Calculated properties

[r2SCAN+rVV10] tetragonal HgK2SnTe4 in I-42m: volume = 34 Å³/atom
[the study of a defect (r2SCAN+rVV10, against HSE06's band edges)] tetragonal AgAs2In3Te2 in P-4m2, interstitial lithium (Li_i): defect's formation energy in mid-gap, under the growth that favours it = 0.39 eV, interstitial's formation energy in mid-gap, from its element = -1.28 eV
[r2SCAN] α2-AlTi3(30-31) surface: work function = 3.9 eV
[r2SCAN] Mn9Ga7 in P4mm: volume = 14 Å³/atom
[r2SCAN] Ta4GaB in Cmcm: net magnetic moment = 0.0 μB/atom
[r2SCAN+rVV10] Be2GeSiP4 in I-4, (110) surface: semilocal electron affinity = 4.62 eV, semilocal ionisation energy = 5.67 eV
[r2SCAN] hexagonal Er5Pt3 in P63/mcm: density = 12.97 g/cm³, energy above competing phases = 33 meV/atom, states at Fermi level = 0.81 per eV per atom
[r2SCAN+D4] 1T-MoS2: volume = 18 Å³/atom; vs measured: MoS2 (R3m): volume 17.61 Å³/atom (diffraction)